{"compound": "loellingite FeAs2", "system": "at a pressure of 5 GPa", "method": "PBEsol", "lattice parameter a [Å]": 5.211, "lattice parameter b [Å]": 5.860, "length of lattice vector c [Å]": 2.806, "crystal density [g/cm³]": 7.974, "average nearest-neighbour interatomic distance [Å]": 2.305, "min. Fe–1NN distance [Å]": 2.305, "experiment": "FeAs2 (Pnnm): a = 5.268, b = 5.963, c = 2.901 Å (diffraction, on the paper's own axes); FeAs2 (loellingite, Pnnm) at ambient pressure: density 7.4 g/cm³"}